Computed values

| Crystal | Space group | Case | Method | Result | experiment |
|---|---|---|---|---|---|
| orthorhombic Al4CuNi2Pt | Pmmm, orthorhombic | - | DFT (PBEsol) | lattice constant a 2.940 Å; lattice constant b 5.794 Å; lattice constant c 5.949 Å | - |
| rhombohedral CaN2Sn | R-3m, rhombohedral | - | r2SCAN meta-GGA | lattice constant a 3.314 Å; lattice constant c 16.57 Å | - |
| tetragonal HKRb2Te | P4/mmm, tetragonal | - | r2SCAN meta-GGA | lattice constant a 5.565 Å; lattice constant c 5.451 Å | - |
| Sc5P4O | I4 | V substituting for Sc (13-fold site), 1 in 15 | r2SCAN meta-GGA | lattice constant a 8.106 Å; lattice constant c 5.281 Å; mean distance from the doped site to its nearest neighbour 2.092 Å; change in volume per atom -1.192 % | - |
| zinc-blende indium nitride | - | F_N, 1 out of 16 | r2SCAN meta-GGA | lattice constant a 5.034 Å; mean distance from the doped site to its 4 nearest neighbours 2.361 Å; change in volume per atom 2.089 % | - |
| hexagonal CrIr6Ti | P-6m2, hexagonal | Au_Ir (site 2 of 2), 1 out of 18 | r2SCAN meta-GGA | lattice constant a 5.441 Å; lattice constant c 4.356 Å; mean distance from the doped site to its 12 nearest neighbours 2.743 Å; change in volume per atom 0.818 % | - |
| tetragonal CuIr4P3Y2 | P-4m2, tetragonal | C_P (4-fold site), 1 out of 12 | r2SCAN meta-GGA | lattice constant a 4.032 Å; lattice constant c 9.799 Å; mean distance from the doped site to its 4 nearest neighbours 2.079 Å; change in volume per atom -0.492 % | - |
| tetragonal BiPd12Zn3 | P4/mmm, tetragonal | - | r2SCAN meta-GGA | lattice constant a 3.992 Å; lattice constant c 15.26 Å | - |
| triclinic Hf3O12Sr4Zr | P-1, triclinic | P_O (site 6 of 6), 1 out of 24 | HSE06 hybrid DFT | lattice constant a 5.782 Å; lattice constant b 5.789 Å; lattice constant c 8.478 Å; mean distance from the doped site to its 2 nearest neighbours 2.473 Å; change in volume per atom 3.668 % | - |
| Y2Ni4AlSi3 | P-4m2 | - | r2SCAN meta-GGA | lattice constant a 3.939 Å; lattice constant c 9.651 Å | - |
| orthorhombic silver indium sulfide | - | - | HSE06 hybrid DFT | lattice constant a 7.072 Å; lattice constant b 8.333 Å; lattice constant c 6.750 Å; density 4.789 g/cm³; mean distance to the nearest neighbour 2.496 Å; shortest distance between two atoms 2.467 Å | a = 6.997, b = 8.273, c = 6.694 Å (diffraction, on the paper's own axes); AgInS2 (chalcopyrite, I-42d): density = 5 g/cm³ (X-ray) |
| orthorhombic PdPtTi2 | Cmmm, orthorhombic | - | r2SCAN meta-GGA | lattice constant a 5.636 Å; lattice constant b 7.701 Å; lattice constant c 2.815 Å | - |